DFT results

vdW-DF-cx predicts that cadmium tetraphosphide (space group P21/c) has an enthalpy of formation of -0.07 eV atom⁻¹.

GGA-PBEsol predicts that barium mercury sulfide (Ba2HgS5) (space group Pnma) has an enthalpy of formation of -1.20 eV atom⁻¹.

Experimentally, SrSiO3 (C2/c) has a formation enthalpy of -390.09 kcal/mol, or -3.3832 eV/atom (298 K). BEEF-vdW predicts that α-strontium metasilicate has an enthalpy of formation of -3.07 eV atom⁻¹.

Experimentally, CaMg(CO3)2 (R-3) has a formation enthalpy of -2324.5 kJ/mol (dolomite, 298 K). BEEF-vdW, with its ensemble's spread gives dolomite calcium magnesium dicarbonate (space group R-3) an enthalpy of formation of -2.19 eV atom⁻¹.

Experimentally, Ag7AsS6 (P213) has a formation enthalpy of -201.9 kJ/mol (powder, 298 K, EMF with solid electrolyte). r2SCAN0 predicts that argyrodite-type Ag7AsS6 has an enthalpy of formation of -0.23 eV atom⁻¹.

In experiments on AlCl3 (C2/m), the formation enthalpy is -704.2 kJ/mol, or -1.825 eV/atom (298.15 K). r2SCAN+rVV10 gives aluminium trichloride (space group C2/m) an enthalpy of formation of -1.86 eV atom⁻¹.

revPBE gives Ce3Pd3Bi4 (space group I-43d) an enthalpy of formation of -0.79 eV atom⁻¹.

In experiments on EuF2 (Fm-3m), the formation enthalpy is -1188 kJ/mol (298 K, Knudsen effusion with gas dissociation energy). rev-vdW-DF2 gives europous fluoride (space group Fm-3m) an enthalpy of formation of -3.89 eV atom⁻¹.

In experiments on VN (Fm-3m), the formation enthalpy is -217.2 kJ/mol (298 K). HSE06 predicts that rocksalt vanadium(III) nitride (space group Fm-3m) has an enthalpy of formation of -1.32 eV atom⁻¹.

vdW-DF-cx gives barium iridium trioxide (space group Pm-3m) an enthalpy of formation of -1.65 eV atom⁻¹.

As measured, PrPt (Cmcm) has a formation enthalpy of -206.9 kJ/mol (298 K, high temperature calorimetry). MS2 gives intermetallic PrPt (space group Pnma) an enthalpy of formation of -1.04 eV atom⁻¹.

When CdS (F-43m) is measured, the formation enthalpy is -147.6 kJ/mol (powder, 298 K, oxide melt drop solution calorimetry). rev-vdW-DF2 gives cubic cadmium monosulfide (space group F-43m) an enthalpy of formation of -0.65 eV atom⁻¹.

LAK gives TiS3 (space group P21/m) an enthalpy of formation of -1.09 eV atom⁻¹.

MS2 predicts that Tl2TeI6 (space group P21/c) has an enthalpy of formation of -0.35 eV atom⁻¹.

Measurements on SnSe2 (P-3m1) find a formation enthalpy of -124.7 kJ/mol (298 K). RPBE gives 1T-stannic selenide (space group P-3m1) (remark: it relaxed far from the starting structure) an enthalpy of formation of -0.30 eV atom⁻¹.

Experimentally, Ta2C (P-3m1) has a formation enthalpy of -200.4 kJ/mol (powder, 298 K, torsion-effusion CO equilibrium pressures at 1740-1900 K). B3LYP gives α-ditantalum carbide (space group P-3m1) an enthalpy of formation of -0.68 eV atom⁻¹.